Task: estimate the DFT-PBEsol result for delafossite CuInO2 (+1.5% uniaxial strain along [11-20]).
Answer: volume per atom 14 Å^3/atom
Measurements on unstrained CuInO2 (R-3m) find a volume of 13.60 Å³/atom (diffraction).

Q: What does BLYP give for epsilon-Ti2N [P42/mnm] (+1.5% uniaxial strain along [110], other dimensions held)?
A: The calculated E_gap is 0.0 eV.